{"formula": "Ca4Cu3AuGa2", "sg": "Cm, monoclinic", "case": "(001) in-plane biaxial strain of +1%", "xc": "DFT (r2SCAN)", "electronic DOS in a window of about ±0.2 eV centered on the Fermi energy [states/eV per atom]": 0.459, "energy relative to the unstrained structure [meV per atom]": 1.538, "average in-plane stress (tensile positive) [GPa]": 1.149}
{"formula": "Ba2BeN2", "sg": "I4/mmm, tetragonal", "case": "uniaxial strain ε = -1.5% along [100]", "xc": "MACE-MPA-0 (machine-learned potential)", "volume per atom [Å³/atom]": 20.4}
{"formula": "RbAu3Te2", "sg": "P-3m1, trigonal", "xc": "PET-OMat-S (machine-learned potential)", "remark": "without LO-TO splitting", "highest optical phonon frequency at Γ [cm-1]": 195}
{"formula": "TaRhRu2", "sg": "I-4m2", "xc": "MS1", "electronic DOS in a window of about ±0.2 eV centered on the Fermi energy [states/eV per atom]": 0.837, "mean Fermi speed [10⁵ m/s]": 4.388}
{"formula": "Mo2WRu3Ni6", "sg": "C2/m", "xc": "SevenNet-l3i5 (machine-learned potential)", "transverse wave speed cT in a polycrystalline solid [km/s]": 2.533, "Debye temperature from elastic wave velocities [K]": 363.1}
{"formula": "Ca2MnO3", "sg": "Immm, orthorhombic", "xc": "hybrid DFT (HSE06)", "net magnetic moment μ [μ_B/atom]": 0.00}
{"formula": "ilmenite-type LN", "sg": "R-3, rhombohedral", "xc": "DFT (r2SCAN)", "volume per atom [Å³/atom]": 11.1, "measured": "volume 11.26 Å³/atom (diffraction)"}
{"formula": "Cs2CaMgF6", "sg": "Fm-3m, cubic", "xc": "DFT (LDA)", "remark": "doubtful: it includes the strain energy of another functional's geometry", "ΔHf [eV/atom]": -3.62}
{"formula": "SbAl3As4", "sg": "P3m1, trigonal", "xc": "rev-vdW-DF2", "electronic DOS in a window of about ±0.2 eV centered on the Fermi energy [states/eV per atom]": 0.249}
{"formula": "B3N2P", "sg": "Imm2, orthorhombic", "case": "under biaxial strain of +3.6% in the (100) plane, other dimensions fixed", "xc": "r2SCANh", "theoretical min. direct gap [eV]": 1.246}
{"formula": "PbZn3SSe3", "sg": "Pmm2, orthorhombic", "xc": "DFT (LDA)", "remark": "without LO-TO splitting", "highest optical phonon frequency at Γ [cm-1]": 300}
{"formula": "LaIrGa3", "sg": "I4mm, tetragonal", "xc": "DFT (PBEsol)", "electronic DOS in a window of about ±0.2 eV centered on the Fermi energy [states/eV per atom]": 0.578}